| Compound | Space group | System | Theory | Volume [Å³ per atom] | measured |
|---|---|---|---|---|---|
| ZnTi₂N₂ | P4mm | under 10 GPa pressure | GGA-PBEsol | 13.3 | - |
| MgGeO3 | Cm | +0.5% uniaxial strain along [100] | GGA-PBEsol | 10.8 | unstrained MgGeO3 (C2/c): volume = 10.88 Å³/atom (293 K, diffraction) |
| MoW₂S₉ | Cmmm | - | GGA-PBE | 28.0 | - |
| V₂LiO₄ spinel | - | under uniaxial strain of -3% in the [001] direction | CHGNet 0.3.0 (machine-learned potential) | 10.7 | unstrained V2LiO4 (Fd-3m): volume = 10.00 Å³/atom (295 K, diffraction) |
| yttrium dialuminide (YAl₂) | Fd3̄m | - | MACE-MPA-0 (machine-learned potential) | 20.4 | - |
| Ga2AlP3 | P3m1 | -1% biaxial strain in the (0001) plane | GFN1-xTB (tight binding) | 21.8 | - |
| AlGaNP | P3m1 | under uniaxial strain of -2% in the [112̄0] direction | GGA-PBEsol | 15.3 | - |
| zinc-blende gallium(III) arsenide | F4̄3m | under uniaxial strain of +1% in the [111] direction | vdW-DF-cx | 23.8 | unstrained GaAs (F-43m): volume = 22.59 Å³/atom (diffraction) |
| bcc wolfram | - | - | r²SCAN | 15.7 | volume = 15.85 Å³/atom (diffraction) |
| ZnCdMgTe₃ | P3m1 | - | PET-OMAD-S (machine-learned potential) | 31.8 | - |
| Y2Ge2O5 | P-3m1 | - | rev-vdW-DF2 | 14.7 | - |
| ordered Hf₀.₅Zr₀.₅O₂ | P2₁/m | - | PET-OMAD-S (machine-learned potential) | 11.0 | - |
| NbTa₂K₃O₉ | P4/mmm | +2% equibiaxial strain in (110) | GGA-PBEsol | 13.0 | - |
| germanium-IV | - | - | Tersoff (force field) | 21.0 | Ge (Fd-3m): volume = 22.63 Å³/atom (diffraction) |
| PtIrS₂Te₂ | Cm | +1.5% equibiaxial strain in (001) | DFT-LDA | 20.1 | - |
| wurtzite GaN | P63mc | +1% uniaxial strain along [0001] | GGA-PBEsol | 11.4 | unstrained GaN (P63mc): volume = 11.52 Å³/atom (diffraction) |
| yttrium orthoscandate (YScO₃) | Pmm2 | - | GGA-PBE | 14.3 | - |
| ZrTa₂N₃ | P6̄ | - | PET-OMat-S (machine-learned potential) | 12.1 | - |
| ordered ZrGa₁.₅Al₁.₅ | I4̄m2 | +0.8% equibiaxial strain in (001) | PET-OMAD-S (machine-learned potential) | 16.9 | - |
| dipotassium disulfide (KS) | P6̄2m | - | AM05 | 30.8 | - |
| cubic BZO | - | relaxed from P4mm | GGA-PBEsol | 14.6 | volume = 14.73 Å³/atom (diffraction) |
| Al | Fm-3m | - | PBE+D3 | 16.0 | volume = 16.41 Å³/atom (diffraction) |
| SrFe2B2O7 | R32 | - | PBE+U | 15.7 | - |
| SnWMnBaO₆ | F4̄3m | - | GGA-PBEsol | 13.1 | - |